barium manganite (space group P-3m1) by SevenNet-0 (machine-learned potential) (remark: not the ground state) => elastic stiffness c44 25.46 GPa, VRH Poisson's ratio 0.377, polycrystalline longitudinal sound velocity 4.865 km s⁻¹, polycrystalline transverse sound velocity 2.163 km s⁻¹, Debye temperature Θ$_{D}$ from the average sound velocity 305.8 K [experimental value: BaMnO3 (15R hexagonal perovskite, R-3m): Debye temperature 358 K (ceramic, calorimetric, relaxation calorimetry)]
In$_{3}$As$_{2}$Sb (space group P31m) by PET-OMat-S+D3(BJ) (machine-learned potential) => elastic stiffness c44 18.05 GPa, VRH Poisson's ratio 0.308, empirical Vickers hardness estimate 3.330 GPa, polycrystalline longitudinal sound velocity 3.783 km s⁻¹, polycrystalline transverse sound velocity 1.992 km s⁻¹, Debye temperature Θ$_{D}$ from the average sound velocity 211.8 K
TiSiC2 (space group P63mc) by MACE-MPA-0 (machine-learned potential) => elastic stiffness c44 62.71 GPa, VRH Poisson's ratio 0.316, polycrystalline longitudinal sound velocity 7.696 km s⁻¹, polycrystalline transverse sound velocity 3.993 km s⁻¹, Debye temperature Θ$_{D}$ from the average sound velocity 588.3 K
CoNbTaTi (space group F-43m), on the lattice of TiTaMoCo by GGA-PBEsol => elastic stiffness c44 67.48 GPa, largest local magnetic moment (spin contribution) 0.000 μB, VRH Poisson's ratio 0.330, polycrystalline longitudinal sound velocity 5.438 km s⁻¹, polycrystalline transverse sound velocity 2.739 km s⁻¹, Debye temperature Θ$_{D}$ from the average sound velocity 375.1 K
AlAg$_{8}$ (space group I4/mmm) by GFN1-xTB (tight binding) => elastic stiffness c44 26.30 GPa, VRH Poisson's ratio 0.419, polycrystalline longitudinal sound velocity 3.740 km s⁻¹, polycrystalline transverse sound velocity 1.397 km s⁻¹, Debye temperature Θ$_{D}$ from the average sound velocity 178.3 K
Au$_{7}$PdNi (space group P-31m) by EAM (force field) => elastic stiffness c44 29.07 GPa, VRH Poisson's ratio 0.408, polycrystalline longitudinal sound velocity 3.476 km s⁻¹, polycrystalline transverse sound velocity 1.368 km s⁻¹, Debye temperature Θ$_{D}$ from the average sound velocity 182.7 K
CuCo$_{4}$ (space group R-3m) by MACE-MPA-0 (machine-learned potential) => elastic stiffness c44 74.07 GPa, VRH Poisson's ratio 0.295, polycrystalline longitudinal sound velocity 5.841 km s⁻¹, polycrystalline transverse sound velocity 3.149 km s⁻¹, Debye temperature Θ$_{D}$ from the average sound velocity 469.1 K
RhTa (space group P4/nmm) by PET-OMat-S (machine-learned potential) => elastic stiffness c44 81.36 GPa, VRH Poisson's ratio 0.373